Computed values

| Compound | Space group | Case | lab value | Theory | Remark | Result |
|---|---|---|---|---|---|---|
| NiMn$_{2}$Cr | P4/mmm | - | - | r²SCAN | doubtful | volume 13 Å³ per atom |
| GaPdBa | P-6m2 | - | - | HISS | without LO-TO splitting | top optical phonon 168 cm⁻¹ |
| AlCdSbS | R3m | - | - | r²SCAN | doubtful | static permittivity 11 |
| Cs2POF5 | I4mm | - | - | GGA-PBEsol | doubtful: two programs disagree under PBEsol | volume 19 Å³ per atom |
| Cu$_{3}$KSSe | P3m1 | - | - | HSE | - | lowest optical phonon at the zone centre (negative if imaginary) 65.93 cm⁻¹ |
| Rb$_{5}$CsOTe$_{2}$ | Cm | - | - | r2SCAN+D3(BJ)-ATM | - | volume 37 Å³ per atom |
| SnHf$_{2}$SSe$_{5}$ | Cm | uniaxial strain ∥ [010]: +3%, transverse dimensions constant | - | HSE06+D3(BJ) | - | calculated band gap 0.4 eV |
| trigonal NbLiO$_{3}$ | - | under 6 GPa pressure | NbLiO3 (R-3) at ambient pressure: highest zone-centre phonon = 738 cm⁻¹ (powder, Raman scattering) | GGA-PBEsol | without LO-TO splitting | top optical phonon 895 cm⁻¹ |
| NiPdScMg | F-43m | - | - | r²SCAN | without LO-TO splitting | top optical phonon 289 cm⁻¹ |
| MgCl$_{2}$ | I-42d | - | MgCl2 (P-3m1): volume = 22.68 Å³/atom (diffraction) | PET-MAD-S 1.6 (machine-learned potential) | - | volume 30 Å³ per atom |
| GaLuRb$_{2}$BrCl$_{5}$ | P1 | - | - | r²SCAN | doubtful: the cell and its end members may not have kept one structure | energy of mixing from Rb2LuGaBr6 and Rb2LuGaCl6 in the R-3 structure -1.473 meV/atom |
| ZnCu$_{2}$SiS$_{4}$ | Pc | +1% strain applied along the [100] axis | - | GGA-PBEsol | - | lowest optical phonon at the zone centre (negative if imaginary) 68.21 cm⁻¹; mean electronic relative permittivity 7.775; long-wavelength refractive index (mean over directions) 2.788 |